AlOCl (space group Pmmn) was studied in vdW-DF-cx, where its average volume per atom equals 15.2 Å3/atom. As measured, AlOCl (Pmmn) has a volume of 16.71 Å³/atom (diffraction).

1T-TiSe2 was studied in BLYP (remark: it relaxed far from the starting structure), where its E_form equals -1.15 eV/atom.

Within r2SCAN+rVV10, C15 YIr2 (space group Fd-3m) is found to have a cohesive energy (Ec) of 7.36 eV/atom.

Within r2SCAN+rVV10, InVO4 (space group Cmcm) is found to have an isotropic shear modulus of 45.3 GPa, a polycrystalline Young's modulus E of 116 GPa, an isotropic transverse contraction ratio of 0.281, an elastic constant C11 of 220 GPa, an elastic constant C12 of 69.5 GPa and an elastic constant C13 of 80.5 GPa.

Within DFT-HSE06, BaLa2In2S7 (space group Pbam) (single point on the r2SCAN geometry) is found to have a computed smallest direct gap of 2.24 eV.

Within vdW-DF-cx, α-MoO3 is found to have an average volume per atom of 12.9 Å3/atom. Experimentally, it has a volume of 12.69 Å³/atom (diffraction).

Nb3Se5Cl7 (space group P2_1/m) was studied in BEEF-vdW, where its E_form equals -1.08 eV/atom.

Within AM05, B4C (space group Cm) is found to have a cell length a of 8.741 Å, a unit cell dimension b of 5.577 Å, a c-axis lattice parameter of 5.027 Å and a lattice angle β of 118.73 degrees.

Within DFT (LDA), CaC2-type LuC2 is found to have a cell length a of 3.470 Å and a c-axis lattice parameter of 5.948 Å. Measurements on it find a = 3.563, c = 5.964 Å (diffraction).

zircon-type ErPO4 was studied in BLYP, where its maximum Gamma-point phonon wavenumber with the LO-TO correction equals 1120 cm⁻¹.

Within rVV10, Fe2TiO4 (space group Imma) is found to have a magnetization M of 0.02 μB per atom. As measured, Fe2TiO4 (ulvöspinel, Fd-3m) has a saturation moment per atom of 0.029 μB (in a saturating field, approximate; weak net moment of a nominal antiferromagnet).

Within PBE+D3, La5Si3 (space group I4/mcm) is found to have an average volume per atom of 26.7 Å3/atom. In experiments on it, the volume is 28.05 Å³/atom (diffraction).

Within r2SCAN0, farringtonite Mg3(PO4)2 is found to have a computed smallest direct gap of 8.35 eV.

Within DFT-HSE06, perovskite NaMnF3 is found to have an average volume per atom of 12.8 Å3/atom. Experimentally, it has a volume of 12.76 Å³/atom (diffraction).

Within r2SCAN+U, gillespite I (BaFeSi4O10) is found to have a cell length a of 7.553 Å and a c-axis lattice parameter of 16.181 Å. In experiments on it, a = 7.495, c = 16.05 Å (gillespite, X-ray diffraction).

Cr2N (space group P-31m) was studied in rVV10 (remark: in its own antiferromagnetic order), where its magnetization M equals 0.00 μB per atom.

Within r2SCAN+rVV10, Ta2AlC MAX phase (remark: without LO-TO splitting) is found to have an ω_max(Γ) of 673 cm⁻¹.

Within DFT (LDA), γ′-Ni3Al is found to have a spin magnetic moment of Ni of 0.17 μB. Experiment gives Ni3Al (Pm-3m) an ordered moment of 0.075 μB (cubic Cu3Au type (L1_2), for Ni, magnetisation).

Within B3LYP, monoclinic HfO2 is found to have a cell length a of 5.175 Å, a unit cell dimension b of 5.196 Å, a c-axis lattice parameter of 5.366 Å and a lattice angle β of 99.54 degrees. In experiments on it, a = 5.117, b = 5.175, c = 5.291 Å (on the paper's own axes).

Within LAK, L12 FeNi3 (space group Pm-3m) is found to have an E_form of -0.14 eV/atom.

Cs2Hg3I8 (space group Cm) was studied in r2SCAN+rVV10, where its cell length a equals 7.370 Å, its unit cell dimension b equals 21.858 Å, its c-axis lattice parameter equals 7.665 Å and its lattice angle β equals 110.16 degrees.

Within LC-ωPBE, spinel ZnGa2O4 (space group Fd-3m) (single point on the r2SCAN geometry) is found to have a computed energy band gap of 9.85 eV.

Within r2SCAN+U, orthorhombic TmFeO3 (remark: 4f levels left out) is found to have a computed smallest direct gap of 2.71 eV.

Within BEEF-vdW, YLF (LiYF4) (remark: without LO-TO splitting) is found to have an ω_max(Γ) of 440 cm⁻¹. In the lab, it shows a highest zone-centre phonon of 447 cm⁻¹ (Raman).